Calculated properties

monoclinic Au2Ga2Te3Se (space group #5) ((001) plane strained biaxially by -2.4%) was studied in SevenNet-l3i5 (machine-learned potential) (remark: without LO-TO splitting), where its highest optical phonon frequency at Γ equals 193 cm⁻¹.
Within MACE-MPA-0 (machine-learned potential), ZrCoNiZn (space group F-43m) (remark: without LO-TO splitting) is found to have a highest optical phonon frequency at Γ of 211 cm⁻¹.
Within HSEsol, Ba2Mg3Si (space group R-3m) (remark: without LO-TO splitting) is found to have a highest optical phonon frequency at Γ of 287 cm⁻¹.
tetragonal BSi2As (space group #122) (+1.5% (001) biaxial strain, out-of-plane dimension fixed) was studied in SOGGA (remark: without LO-TO splitting), where its highest optical phonon frequency at Γ equals 724 cm⁻¹.
trigonal CSi3 (space group #156) was studied in DFT (r2SCAN) (remark: without LO-TO splitting), where its highest optical phonon frequency at Γ equals 766 cm⁻¹.
Within rVV10, monoclinic SnGe3S8 (space group #12) (cell parameters taken from SnPt3S8) (remark: without LO-TO splitting) is found to have a highest optical phonon frequency at Γ of 342 cm⁻¹.
In the lab, ZnGeP2 (I-42d) shows a highest zone-centre phonon of 399 cm⁻¹ (optical phonon spectroscopy). chalcopyrite ZnGeP2 (space group #122) was studied in hybrid DFT (HSE06) (remark: without LO-TO splitting), where its highest optical phonon frequency at Γ equals 402 cm⁻¹.
Within hybrid DFT (HSE06), cubic Be3ZnSe4 (space group #215) (pressurized to 5 GPa) (remark: without LO-TO splitting) is found to have a highest optical phonon frequency at Γ of 595 cm⁻¹.